When tetragonal AgAl<sub>2</sub>AsSe<sub>2</sub> (space group I-4m2, #119) is calculated with r2SCAN+rVV10, the formation energy from the elements is -0.7 eV per atom.
We ran DFT (r2SCAN) on tetragonal La<sub>2</sub>LuYSb<sub>2</sub> (space group P-4m2, #115) and found that its formation energy from the elements is -1.0 eV per atom.
When ScOCl (space group Cmcm) is calculated with DFT (r2SCAN), the formation energy from the elements is -3.3 eV per atom. In the lab, ScOCl (Pmmn) shows a formation enthalpy of -957.3 kJ/mol (298 K).
When orthorhombic ZrHCl<sub>2</sub> (space group Cmcm, #63) is calculated with r2SCAN+rVV10, the formation energy from the elements is -1.4 eV per atom.
When trigonal TiNiP<sub>8</sub> (space group P-31c, #163) is calculated with DFT (PBEsol), the formation energy from the elements is -0.5 eV per atom.
When rhombohedral HfSeS (space group R3m, #160) is calculated with r2SCAN+D4, the formation energy from the elements is -1.7 eV per atom.
We ran r2SCAN+rVV10 on trigonal CsInSiF<sub>6</sub> (space group P3m1, #156) and found that its formation energy from the elements is -3.1 eV per atom.
We ran DFT (r2SCAN) on MgSc6S8 (space group P63mc) and found that its formation energy from the elements is -2.1 eV per atom.
When wurtzite lithium iodide is calculated with DFT (r2SCAN), the formation energy from the elements is -1.4 eV per atom. Experimentally, LiI (NaCl type, Fm-3m) has a formation enthalpy of -64.6 kcal/mol (298 K).
When PdGeSe (space group Pmn21) is calculated with r2SCAN+rVV10, the formation energy from the elements is -0.4 eV per atom.
When AlB2-type magnesium diboride is calculated with DFT (r2SCAN), the formation energy from the elements is -0.2 eV per atom. In experiments on MgB2 (P6/mmm), the formation enthalpy is -13.3 kcal/mol (298 K).
We ran r2SCAN+rVV10 on monoclinic CaN (space group C2/m, #12) and found that its formation energy from the elements is -0.9 eV per atom.
We ran r2SCAN+rVV10 on trigonal yttrium oxide carbodiimide (space group P-3m1, #164) and found that its formation energy from the elements is -2.4 eV per atom.
When cubic CsMoN<sub>2</sub> (space group Fd-3m, #227) is calculated with DFT (r2SCAN), the formation energy from the elements is -0.6 eV per atom.
When calcium metaborate-I is calculated with DFT (r2SCAN), the formation energy from the elements is -2.9 eV per atom. Measurements on it find a formation enthalpy of -2027.1 kJ/mol, or -3.0014 eV/atom (298 K).
We ran r2SCAN+rVV10 on RbInO2 (space group P63/mmc) and found that its formation energy from the elements is -1.8 eV per atom.
We ran r2SCAN+rVV10 on tetragonal Nb<sub>4</sub>HTe<sub>2</sub> (space group P-4m2, #115) and found that its formation energy from the elements is -0.3 eV per atom.
When rhombohedral Li<sub>2</sub>H (space group R-3m, #166) is calculated with rev-vdW-DF2, the formation energy from the elements is -0.3 eV per atom.
We ran DFT (r2SCAN) on cubic NiSeS (space group P2<sub>1</sub>3, #198) and found that its formation energy from the elements is -0.4 eV per atom.
When rhombohedral yttrium oxide fluoride (space group R-3m, #166) is calculated with DFT (r2SCAN), the formation energy from the elements is -4.2 eV per atom. Experiment gives it a formation enthalpy of -1235 kJ/mol, or -4.266 eV/atom (powder, 298 K, oxide melt drop solution calorimetry).
When monoclinic disodium sulfate (space group C2, #5) is calculated with DFT (r2SCAN), the formation energy from the elements is -1.9 eV per atom. Experimentally, Na2SO4 (II) has a formation enthalpy of -330.9 kcal/mol (298 K).
We ran DFT (r2SCAN) on orthorhombic NaAgO<sub>2</sub> (space group Cmcm, #63) and found that its formation energy from the elements is -0.7 eV per atom.
We ran DFT (r2SCAN) on tetragonal LiMoAlSi (space group I-4m2, #119) and found that its formation energy from the elements is -0.3 eV per atom.
When tetragonal CaInSn<sub>2</sub> (space group P4/mmm, #123) is calculated with DFT (PBE), the formation energy from the elements is -0.4 eV per atom.